Computed values

DFT (PBEsol) run on BaYLi2 (P4/mmm) finished: volume = 31.2 Å3/atom
DFT (PBEsol) run on KLiBe2As2 (P-3m1) finished: volume = 18.2 Å3/atom
optB88-vdW run on chalcopyrite CuGaTe2 finished: volume = 29.0 Å3/atom
MACE-MPA-0 (machine-learned potential) run on Sr3Sc2Cu2O5Se2 (I4/mmm, tetragonal) finished: volume = 16.3 Å3/atom
vdW-DF2 run on Sr2PdGa3 (P-6m2, hexagonal) finished: volume = 27.7 Å3/atom
PET-OMat-S (machine-learned potential) run on ilmenite-type ZnTiO3 (R-3) finished: volume = 10.7 Å3/atom
r2SCAN+D3(BJ) run on O (Cmcm, orthorhombic) finished: volume = 11.3 Å3/atom
DFT (r2SCAN) run on ZrHf3C4 (Pmmm, orthorhombic) finished: volume = 12.6 Å3/atom
DFT-LDA run on CsRbK4Te2H2 (I4/mmm, tetragonal) finished: volume = 30.0 Å3/atom
DFT (PBEsol) run on AuGeAs (P3m1) finished: volume = 18.7 Å3/atom
hybrid DFT (HSE06) run on Ag2In3 (P-3m1) finished: volume = 23.2 Å3/atom
r2SCAN+D3(BJ) run on HfSeTe (P3m1, trigonal) finished: volume = 28.0 Å3/atom
DFT (r2SCAN) run on CsZnSb (F-43m) finished: volume = 35.3 Å3/atom
hybrid DFT (HSE06) run on Zr3SnO8 (P-43m, cubic) finished: volume = 11.1 Å3/atom
DFT-LDA run on cassiterite (SnO2), under uniaxial strain of +3.6% in the [001] direction finished: volume = 12.0 Å3/atom; vs experiment: unstrained SnO2 (P42/mnm): volume 11.92 Å³/atom (diffraction)
hybrid DFT (HSE06) run on Li3Ag2HgAt6 (P31m, trigonal) finished: volume = 39.8 Å3/atom
optB88-vdW run on AgHg2InSe2S2 (Cm, monoclinic) finished: volume = 27.6 Å3/atom
r2SCAN+SOC run on Ca2Al2In (Immm, orthorhombic) finished: volume = 25.9 Å3/atom
PET-OMat-S (machine-learned potential) run on Y4SeS5 (Cm) finished: volume = 26.5 Å3/atom
DFT (PBEsol) run on Ba2Sr2Cu (P4/mmm, tetragonal) finished: volume = 46.9 Å3/atom
DFT (PBEsol) run on Ni3Rh (Pm-3m, cubic) finished: volume = 11.3 Å3/atom
DFT-LDA run on V2S3 (R-3c, rhombohedral), at 6 GPa finished: volume = 14.1 Å3/atom
DFT (r2SCAN) run on MgZnLa4N4 (Cmmm) finished: volume = 18.7 Å3/atom
DFT (PBEsol) run on KZn2BO3Cl2 (R32, rhombohedral) finished: volume = 20.5 Å3/atom
hybrid DFT (HSE06) run on Y2TeS (R-3m, rhombohedral) finished: volume = 24.8 Å3/atom
DFT (PBEsol) run on HfTi3Sn2C6 (P3m1, trigonal) finished: volume = 14.3 Å3/atom
DFT (PBEsol) run on Mg2NH (R-3m) finished: volume = 11.0 Å3/atom
PET-OMAD-S (machine-learned potential) run on Mg3YZn4 (P4/mmm) finished: volume = 18.3 Å3/atom
MACE-MPA-0 (machine-learned potential) run on Co5Al4Pb (P4/mmm, tetragonal) finished: volume = 12.8 Å3/atom
r2SCAN+D3(BJ)-ATM run on In3Ga3Sb2As3P (Cm) finished: volume = 26.7 Å3/atom
PET-OMAD-S (machine-learned potential) run on bcc V, under uniaxial strain of -1.5% in the [111] direction finished: volume = 12.9 Å3/atom; vs experiment: unstrained V (Im-3m): volume 13.88 Å³/atom (diffraction)
optPBE-vdW run on Nb2CrCN2 (Pm, monoclinic) finished: volume = 10.3 Å3/atom